We ran r²SCAN+rVV10 on Cs2HgAsI6 [Fm-3m] and found that its formation energy is -0.9 eV per atom.
We ran r2SCAN meta-GGA on R-niobium pentoxide [C2/m] and found that its V/N is 14 Å^3/atom. Experimentally, Nb2O5 (C2/m) has a volume of 14.64 Å³/atom (diffraction).